DFT results

With r2SCAN+rVV10, we obtain for LaFe2P2 (space group I4/mmm, tetragonal) a max. atomic moment of 2.30 Bohr magnetons, a net magnetization of 0.00 T, an absolute value of the spin polarization at EF of 0.0 % and an E(lowest non-FM order) − E(FM) of -89 meV per magnetic atom.
With HSE06 hybrid DFT, we obtain for NiHf2Te4 (space group Cm, monoclinic) an Eg^HSE06 of 0.07 eV.
Calculations on tin(II) selenide (space group P6_3mc, hexagonal) with r2SCAN+rVV10 yield a mean atomic volume of 29 A^3/atom. As measured, SnSe (Fm-3m) has a volume of 27.27 Å³/atom (diffraction).
With r2SCAN+rVV10, we obtain for Rb2CoVS4 (space group Fddd, orthorhombic) a density of 3.28 g/cc and a cohesive energy of 4.20 eV atom⁻¹.
Calculations on LiPbBr3 (space group R3c, rhombohedral) with r2SCAN+rVV10 yield a mean atomic volume of 29 A^3/atom.
Calculations on HfOs2 (space group Fd-3m, cubic) with DFT (PBE) yield a density of 18.39 g/cc, an E_hull (compound itself excluded from the hull) of 123 meV atom⁻¹, a cohesive energy of 8.06 eV atom⁻¹ and a total density of states (TDOS) at EF of 1.01 per eV per atom.
Calculations on WSb2O6 (space group P2_1/c, monoclinic) with r2SCAN+D4 yield a density of 6.98 g/cc and an E_hull (compound itself excluded from the hull) of 11 meV atom⁻¹. When WSb2O6 (tungstibite, P21212) is measured, the density is 6.9 g/cm³ (single crystal).
Calculations on Sr3PbTe4 (space group Pm-3m) with r2SCAN+rVV10 yield a calculated electronic band gap of 1.7 eV.